Formula	Space group	System	Theory	Remark	Result	measured
Sn3Si5	P3m1, trigonal	-	GFN1-xTB (tight binding)	-	C44 21.22 GPa; ν_VRH 0.320; Vickers hardness HV from an empirical formula 4.032 GPa; longitudinal wave velocity of the polycrystalline aggregate 5.011 km s⁻¹; transverse elastic wave velocity in the polycrystal 2.576 km s⁻¹; Debye temperature derived from elastic moduli 291.4 K	-
TiWIn6	C2/m, monoclinic	-	GGA-PBE	-	density of electronic states g(E) within roughly 0.2 eV on either side of the Fermi level 0.571 states/eV per atom	-
anti-CdI2-type Ti2O	P-3m1, trigonal	2 GPa	GGA-PBEsol	-	lattice parameter a 2.943 angstrom; lattice parameter c 4.715 angstrom; ρ_calc 5.246 g cm⁻³; average nearest-neighbor distance ⟨dNN⟩ 2.106 angstrom; shortest center-to-vertex distance in the O coordination polyhedron 2.106 angstrom; longest O bond length in the first coordination shell 2.106 angstrom	Ti2O (anti-CdI2 type, P-3m1) at ambient pressure: a = 2.96 Å (298 K); Ti2O (hexagonal, P-3m1) at ambient pressure: density = 5 g/cm³ (X-ray density)
cubic perovskite SrRuO3	-	-	GGA-PBE	-	density of electronic states g(E) within roughly 0.2 eV on either side of the Fermi level 0.497 states/eV per atom; near-EF spin polarization 1.30 %; highest spin moment of any atom 0.878 μB	SrRuO3 (Pnma): ordered moment = 1.4 μB (for Ru, neutron powder diffraction)
beta-quartz SiO2	-	under uniaxial strain of +1% in the [11-20] direction	GGA-PBE	-	strain energy per atom 0.567 meV/atom; tension-positive uniaxial stress 1.295 GPa	-
cubic Cs3AlF6	Fm-3m, cubic	+2% strain along [111], no Poisson relaxation	GGA-PBE	-	electron effective mass m* 0.45 m_0	-
MgSnAs2	R3m, rhombohedral	under uniaxial strain of -3% in the [0001] direction	GGA-PBEsol	doubtful	density of electronic states g(E) within roughly 0.2 eV on either side of the Fermi level 0.065 states/eV per atom	-
SrBrI	P3m1	-	rev-vdW-DF2	-	bulk elastic modulus 13 GPa	-
Au5Cu3Sn8	C2/m, monoclinic	(001) in-plane biaxial strain of +1.5%	r²SCAN	-	longest Cu bond length in the first coordination shell 2.797 angstrom; relative change in the (001) interplanar spacing -1.622 %	-
CrAl5	R-3c, rhombohedral	-	GGA-PBE	-	density of electronic states g(E) within roughly 0.4 eV on either side of the Fermi level 0.365 states/eV per atom	-
cubic LaAlO3	Pm-3m	-2% biaxial strain in the (111) plane	PET-OMat-S (machine-learned potential)	-	strain energy per atom 12.73 meV/atom; avg. in-plane stress (+ = tension) -9.561 GPa	-
HfV3O8	Pmmm, orthorhombic	(001) in-plane biaxial strain of +3%	GGA-PBEsol	-	magnetization M 0.2 μ_B/atom	-
MoSeS	P-3m1, trigonal	(0001) in-plane biaxial strain of +1.6%	r2SCAN+D3(BJ)	-	electron effective mass m* 0.56 m_0	-
In3GaP4	Pmmm, orthorhombic	-	GGA-PBE	-	density of electronic states g(E) within roughly 0.2 eV on either side of the Fermi level 0.357 states/eV per atom	-
Hf2ZrTaSi4	Pmm2, orthorhombic	-	r²SCAN	-	density of electronic states g(E) within roughly 0.2 eV on either side of the Fermi level 0.403 states/eV per atom	-
InGaN2	P3m1, trigonal	(10-10) in-plane biaxial strain of +0.5%	GW (G₀W₀@PBE)	-	theoretical band gap 0.5 eV	In0.5Ga0.5N (alloy, wurtzite, P63mc): band gap = 1.75 eV (film, 295 K, optical absorption)